formula  symmetry  case  method  remark  result  experiment
trigonal BaSr2Ti3O9  P-3m1, trigonal  -  SevenNet-0 (machine-learned potential)  -  elastic constant C44 95.92 GPa; Poisson's ratio (Hill average) 0.250; longitudinal speed of sound in a polycrystal 7.465 km/s; transverse speed of sound in a polycrystal 4.308 km/s; elastic Debye temperature 612.5 K  -
Cu3Ag2In  C2  -  DFT (PBEsol)  -  formation energy 0.04 eV per atom  -
cubic TiGa7  Fm-3m, cubic  -  HSE06 hybrid DFT  -  computed band gap 0.00 eV  -
orthorhombic Ni3PtAg5  Imm2, orthorhombic  FM spin arrangement  vdW-DF-C09  -  magnetic moment 0.13 μB per atom  -
CsAg2P  I41/amd  -  HSE06 hybrid DFT  -  computed smallest direct gap 1.846 eV  -
orthorhombic Sr4In2Zn6Sn3Ge5  Fmm2, orthorhombic  (001) plane strained biaxially by +1.5%  r2SCAN meta-GGA  -  lattice constant a 9.302 Å; lattice constant b 9.411 Å; lattice constant c 21.59 Å; density 5.945 g/cm³; mean distance to the nearest neighbour 2.792 Å; shortest distance from Zn to its first shell of neighbours 2.465 Å  -
orthorhombic ZrCoNi  Cmcm, orthorhombic  -  HISS  -  bulk modulus 186 GPa  -
monoclinic BaSrGe2Se4  P2/m, monoclinic  in the BaSrSn2Se4 lattice  HSE06 hybrid DFT  -  electron effective mass 0.25 electron masses  -
tetragonal HfTiZr4Sn4  P4/m, tetragonal  -  r2SCAN meta-GGA  -  volume 22.2 Å³ per atom  -
hexagonal FeCo4Mn  P6/mmm, hexagonal  -  r2SCAN meta-GGA  -  volume 11.6 Å³ per atom  -
monoclinic FeCo4Ga  C2/m, monoclinic  -  MACE-MPA-0 (machine-learned potential)  -  bulk modulus 188 GPa  -
tetragonal SnTiO3  -  -  AM05  -  bulk modulus 70 GPa  SnTiO3 (R-3): bulk modulus = 23 GPa (synchrotron powder diffraction in a diamond anvil cell to 19 GPa)
monoclinic GeSn2S4Se2  C2/m, monoclinic  -  MS0  doubtful: it includes the strain energy of another functional's geometry  formation energy -0.31 eV per atom  -
tetragonal UCoGa5  P4/mmm, tetragonal  ε = +3% along [001], all other strain components zero  PBEsol+SOC  -  density of states within about 0.2 eV of the Fermi level 0.929 states/eV per atom; energy relative to the unstrained cell 9.805 meV/atom; uniaxial stress, positive in tension 5.937 GPa  -
LaEuMn2O6  P4/mmm  -  PET-OMat-S (machine-learned potential)  -  volume 11.9 Å³ per atom  -
cubic V3Pd  Pm-3m, cubic  -  DFT (PBEsol)  -  formation energy 0.01 eV per atom  -
tetragonal V2Ir  I4/mmm, tetragonal  -  rMS-RPBEl  -  density of states within about 0.2 eV of the Fermi level 1.169 states/eV per atom; mean Fermi velocity 3.334 10⁵ m/s  -
Fe5Ni6Al  Immm  -  PET-OMat-S (machine-learned potential)  -  lowest optical phonon at the zone centre (negative if imaginary) 128.7 cm⁻¹  -
YC2  C2/m  -  PET-OMat-S (machine-learned potential)  -  formation energy -0.33 eV per atom  YC2 (tetragonal, I4/mmm): formation enthalpy = -113 kJ/mol (298 K)
trigonal CdTiSeO6  P-31c, trigonal  in the CdTiTeO6 lattice  r2SCAN meta-GGA  -  electron effective mass 0.54 electron masses  -
hexagonal YAgAl  P-62m, hexagonal  -  r2SCAN meta-GGA  -  bulk modulus 84 GPa  -
Cu2FeSiSe4  Pmn21  -  TASK  not the ground state  largest spin moment on one atom 3.370 μB  -
rhombohedral BaNbP2  R-3m, rhombohedral  -  PET-OMat-S (machine-learned potential)  -  bulk modulus 78 GPa  -
monoclinic Pt4CoNiCu8  P2/m, monoclinic  -  DFT (PBEsol)  -  density of states within about 0.4 eV of the Fermi level 0.621 states/eV per atom; spin polarisation near the Fermi level -35.16 %; largest spin moment on one atom 1.656 μB  -